Simulation summary

r²SCAN+rVV10 predicts that tetragonal SrGa2Cl8 in I-4 has a volume of 26.5 Å³ per atom.
rev-vdW-DF2 gives monoclinic TaOI2 in C2/m a volume of 27.0 Å³ per atom. In the lab, it shows a volume of 26.61 Å³/atom (293 K, diffraction).
r²SCAN predicts that cubic Ac4PdTl12 in Im-3m has a volume of 29.5 Å³ per atom.
r²SCAN gives orthorhombic PtGe2 in Pnnm a volume of 17.7 Å³ per atom. In experiments on it, the volume is 17.39 Å³/atom (diffraction).
r²SCAN+rVV10 gives cubic NaAsF6 in Pn-3 a volume of 14.0 Å³ per atom.
r²SCAN gives trigonal CaCd2P2 in P-3m1 a volume of 22.4 Å³ per atom. Experimentally, it has a volume of 22.28 Å³/atom (diffraction).
r²SCAN gives Mg2Pt in I4/mcm a volume of 18.8 Å³ per atom.
GGA-PBEsol gives monoclinic wolframite ScNbO4 a volume of 11.5 Å³ per atom.
optB86b-vdW predicts that triclinic AgNbI2Cl6 in P-1 (treated as non-magnetic) has a volume of 28.6 Å³ per atom.
HSE predicts that triclinic CuCdGeSi2As5 in P1 has a volume of 22.4 Å³ per atom.
r²SCAN predicts that monoclinic TlCdAsTe3 in Pc has a volume of 33.6 Å³ per atom.
r²SCAN+rVV10 gives BaAuTeF in P4/nmm a volume of 23.8 Å³ per atom.
HSE gives monoclinic Re3BeAlSi4 in Cm a volume of 12.6 Å³ per atom.
r²SCAN gives monoclinic Sb2(AsO4)(PO4) in Pm a volume of 14.7 Å³ per atom.
r²SCAN predicts that hexagonal Li2As in P-62c has a volume of 15.6 Å³ per atom.
r²SCAN+D4 predicts that orthorhombic HCN in Imm2 has a volume of 13.0 Å³ per atom.
r²SCAN+rVV10 predicts that cubic LaRh in Pm-3m has a volume of 22.6 Å³ per atom.
r²SCAN gives monoclinic KLiTiS3 in C2/c a volume of 22.1 Å³ per atom.
r²SCAN gives orthorhombic CsGaSi2O6 in C2221 a volume of 16.7 Å³ per atom.
HSE06+D3 gives orthorhombic Zn2SeIBr in Imm2 a volume of 27.6 Å³ per atom.
r²SCAN gives IrGe in Pnma a volume of 15.7 Å³ per atom. Experimentally, it has a volume of 15.37 Å³/atom (diffraction).
r²SCAN+rVV10 gives tetragonal Th2N2ClF in P4/nmm a volume of 17.6 Å³ per atom.
optB86b-vdW predicts that tetragonal LaRu2P2 in I4/mmm has a volume of 17.4 Å³ per atom.
r²SCAN+rVV10 gives Cs6HTe2F in Fm-3m a volume of 39.0 Å³ per atom.